Computed values

[PET-OMat-S (machine-learned potential)] Pt2NiCu9 (space group Cmmm): incompressibility = 161 GPa
[DFT (r2SCAN)] Os2PO5 (space group I41/amd), [001] axis strained by -3%, remaining dimensions unchanged (remark: doubtful): strain energy = 8.369 meV/atom
[hybrid DFT (HSE06)] TiSnPtTe6 (space group Cm): calculated E_g (direct) = 0.728 eV
[hybrid DFT (HSE06)] CaVS3 (space group Cmc21): largest atomic spin magnetic moment = 1.210 μB
[hybrid DFT (HSE06)] C10H8Br2F2N2Pd (space group P-1), external pressure of 1 GPa: electron effective mass m* = 1.56 m₀
[hybrid DFT (HSE06)] HgWF6 (space group R-3): calculated bandgap = 1.91 eV
[rev-vdW-DF2] K3AlF6 (space group I4/m) (remark: doubtful: it includes the strain energy of another functional's geometry): E_form = -3.27 eV per atom [expt.: K3AlF6 (I41/a): formation enthalpy = -3326.3 kJ/mol (298 K)]
[DFT (PBEsol)] Rb2VCl2Br4 (space group I4/mmm), ↑↑ spin arrangement: net magnetization = 0.11 μ_B/atom
[evGW0@r²SCAN] C14H8S2 (space group P21/c): calculated E_g (direct) = 4.621 eV [expt.: optical gap = 3.25 eV (powder, absorption edge in diffuse reflectance)]
[PET-OMat-S (machine-learned potential)] BaAgN (space group C2/c): atomic volume = 23.6 A^3/atom
[SCAN] Mg2BeCd2HgS6 (space group Pm): electron effective mass m* = 0.23 m₀
[MACE-MPA-0 (machine-learned potential)] Zr4MoCN4 (space group Imm2): frequency of the lowest Γ-point optical mode (negative values denote imaginary frequencies) = 86.30 cm-1
[MACE-MPA-0 (machine-learned potential)] La5Nb2O12 (space group C2/m), +1.5% uniaxial strain along [100]: atomic volume = 15.8 A^3/atom
[PET-OMat-S (machine-learned potential)] TiCu2 (space group Cmcm): atomic volume = 13.5 A^3/atom
[DFT (r2SCAN)] zircon-type LuVO4, [110] axis strained by +1%, remaining dimensions unchanged: mean nearest-neighbor separation = 1.805 angstrom, minimum first-shell distance around V = 1.713 angstrom, longest V–X distance (X = first-shell neighbor) = 1.713 angstrom
[PBEsol+DMFT] YTi2BiO6 (space group I4mm): highest long-lived on-site d-electron moment in the paramagnetic (PM) phase = 0.939 μB, largest equal-time local magnetic moment of any d shell = 1.381 μB, effective mass enhancement = 4.469
[DFT (PBEsol)] Cs2AgAuS2 (space group Ama2): polycrystalline shear wave velocity = 1.726 km s⁻¹, Debye temperature from elastic constants = 188.7 K
[DFT (PBEsol)] KNa3I4 (space group Cmmm): Debye temperature from elastic constants = 151.3 K
[HSE06+D3(BJ)] Bi2Te3-type In2Te3 (space group R-3m), applied [1-100]–[11-20] shear of +6.75%: mean density of states in a window of roughly ±0.2 eV centred on E_F = 0.190 states/eV per atom, strain energy = 11.32 meV/atom, shear stress component = 1.851 GPa
[MACE-MPA-0 (machine-learned potential)] Cu2CdHfSe4 (space group I-42m), uniaxial strain ∥ [001]: -0.5%: atomic volume = 25.2 A^3/atom
[MACE-MPA-0 (machine-learned potential)] Nb5Mo (space group P-3m1): c44 = 66.51 GPa, polycrystalline Poisson's ratio ν (Hill average) = 0.418, longitudinal acoustic velocity (polycrystalline average) = 5.261 km s⁻¹, polycrystalline shear wave velocity = 1.970 km s⁻¹, Debye temperature from elastic constants = 255.4 K
[hybrid DFT (HSE06)] SrPb2N2 (space group P-3m1), on the lattice of SrCa2N2: calculated bandgap = 0.45 eV
[DFT (r2SCAN)] USb2 (space group P4/nmm): mean density of states in a window of roughly ±0.4 eV centred on E_F = 1.438 states/eV per atom, largest atomic spin magnetic moment = 2.207 μB [expt.: ordered moment = 1.9 μB (single crystal, for U, elastic neutron scattering)]
[hybrid DFT (HSE06)] K2CaPbBr6 (space group Fm-3m): strong-absorption edge at α = 10 × 10⁴ cm⁻¹ = 4.877 eV, reflectance R at λ = 589 nm = 8.061 %, index of refraction n for 589 nm light = 1.793, imaginary refractive index (589 nm) = 0.000, index of refraction n for 193 nm light = 1.980, imaginary refractive index (193 nm) = 0.562
[DFT (PBEsol)] CaCu5AlGa (space group Cmcm): E_form = -0.05 eV per atom
[r²SCAN+D3(BJ)] VMo3S7Se (space group Cm): mean density of states in a window of roughly ±0.4 eV centred on E_F = 0.285 states/eV per atom
[SCAN+rVV10] MnPdPtO6 (space group P-31c), ferromagnetic order: atomic volume = 11.0 A^3/atom
[r²SCAN+D3(BJ)] As4Se2S3 (space group C2/c): median optical excitation energy = 4.033 eV
[CHGNet 0.3.0 (machine-learned potential)] vacancy-ordered double perovskite Rb2PtCl6, +0.5% isotropic strain within the (001) plane: strain energy = 0.081 meV/atom, mean in-plane stress (negative in compression) = 0.092 GPa
[rev-vdW-DF2] TiPo (space group P63/mmc) (remark: without LO-TO splitting): highest Γ-point phonon frequency = 214 cm-1
[DFT (r2SCAN)] Sc3GaAlSb5 (space group Imm2): atomic volume = 33.3 A^3/atom
[PBE+U] LiNi2Ga3O8 (space group Cm): lattice constant a = 10.14 angstrom, unit cell dimension b = 5.888 angstrom, c = 5.875 angstrom, β (conventional cell) = 124.2 deg